We ran PET-OMat-S (machine-learned potential) on Ag1 Ti4 (space group I4/mmm) (remark: without LO-TO splitting) and found that its top optical phonon is 252 cm-1.
When PdAl2 (space group Fm-3m) is calculated with HSEsol (remark: doubtful), the density of states within about 0.4 eV of the Fermi level is 0.348 states/eV per atom.
We ran DFT-PBEsol on Zr3NiO (space group Cmcm) (-0.75% biaxial strain in the (010) plane) and found that its lowest optical phonon at the zone centre (negative if imaginary) is 87.82 cm⁻¹.
When Ge4 Sc1 Y3 (space group Cm) is calculated with DFT (LDA) (remark: doubtful: it includes the strain energy of another functional's geometry), the energy of mixing from ScGe and YGe in the Cmcm structure is 22.12 meV/atom.
When Cd1 O1 (space group Fm-3m) (uniaxial strain ∥ [001]: -2.4%) is calculated with PET-OMat-S (machine-learned potential), the volume is 14 Å³/atom. When unstrained Cd1 O1 (Fm-3m) is measured, the volume is 12.94 Å³/atom (diffraction).
When Ga1 Ge1 Na1 S4 (space group I-4) is calculated with DFT (r2SCAN), the hole mass (harmonic mean over directions) is 0.896 m_e.
When Ca3Mg3Zn2 (space group P-62m) is calculated with hybrid DFT (HSE06), the density of states within about 0.2 eV of the Fermi level is 0.573 states/eV per atom.
We ran r2SCAN+rVV10 on 3R graphite (C) (at 1.5 GPa) and found that its lattice constant a is 2.454 Å, its lattice constant c is 9.667 Å, its density is 2.373 g/cm³, its mean distance to the nearest neighbour is 1.417 Å, its shortest distance from C to its first shell of neighbours is 1.417 Å and its longest distance from C to its first shell of neighbours is 1.417 Å. As measured, C (graphite, rhombohedral (β), R-3m) at ambient pressure has a = 2.46, c = 10.1 Å (hexagonal axes). As measured, C (pyrolytic carbon) at ambient pressure has a density of 2.2 g/cm³ (pyrolytic carbon, high-temperature CVD).
We ran BEEF-vdW on Zr3Te2 (space group I4/mmm) and found that its density of states within about 0.4 eV of the Fermi level is 0.717 states/eV per atom.
When B5 P4 Sb1 (space group Imm2) is calculated with hybrid DFT (HSE06), the calculated band gap is 1.2 eV.
We ran PET-MAD-S 1.6 (machine-learned potential) on Mo2 Ta1 (space group Fd-3m) and found that its volume is 17 Å³/atom.
When Ba1 Ca4 Cd1 (space group P4/mmm) (+3% biaxial strain parallel to (001)) is calculated with hybrid DFT (HSE06) (remark: doubtful), the energy relative to the unstrained cell is 3.841 meV/atom.
When Fe2 Ge1 Sn1 (space group Immm) is calculated with WC, the density of states within about 0.4 eV of the Fermi level is 0.784 states/eV per atom.
We ran PBEsol+DMFT on O4 Sc1 V1 (space group Cmcm) and found that its largest lasting moment of a d shell in the paramagnet is 0.062 μB and its largest instantaneous moment of a d shell is 1.472 μB.
When Al1 Ga1 In2 P2 Sb2 (space group P1) is calculated with r2SCAN+SOC, the energy of formation is -0.3 eV/atom.
We ran hybrid DFT (HSE06) on Hf1 Pt2 Zr3 (space group P4mm) and found that its calculated band gap is 0.0 eV.
When Al1 P1 Si1 (space group P3m1) (-1.5% biaxial strain parallel to (0001)) is calculated with DFT-PBEsol, the calculated band gap is 0.7 eV.
We ran DFT-PBEsol on Al7 Ca2 Ga1 O14 (space group P1) and found that its mean electronic relative permittivity is 2.928 and its long-wavelength refractive index (mean over directions) is 1.711.
We ran LAK on Ir1 Si1 (space group Pnma) (cell parameters taken from NiSi) and found that its calculated band gap is 0.0 eV.
When Al2 C2 Mo1 Ta3 (space group P3m1) is calculated with DFT (r2SCAN), the resistivity from phonons at 300 K (in the basal plane) is 14.23 μΩ cm, the electron-phonon coupling constant λ is 0.361 and the electrons' mean free path at 300 K is 8.140 nm.
We ran HISS on Sb1 Sc2 Sn1 (space group R-3m) and found that its bulk modulus is 68 GPa.
We ran DFT (r2SCAN) on O2 Ti1 (space group Pna2<sub>1</sub>) (uniaxial ε_[010] = +2%, ε<sub>⊥</sub> = 0) and found that its lowest optical phonon at the zone centre (negative if imaginary) is 55.30 cm⁻¹, its mean electronic relative permittivity is 3.000 and its long-wavelength refractive index (mean over directions) is 1.732. As measured, unstrained O2 Ti1 (anatase, I41/amd) has a refractive index of 2.55 (visible). As measured, unstrained O2 Ti1 (rutile, P42/mnm) has an electronic permittivity of 7 (single crystal, direction not clearly stated).
We ran DFT (r2SCAN) on Al3 Mn1 Os2 (space group Cmmm) and found that its energy of formation is -0.5 eV/atom.
We ran DFT-PBEsol on Si (space group Ia-3) and found that its volume is 18 Å³/atom. Experiment gives it a volume of 18.26 Å³/atom (diffraction).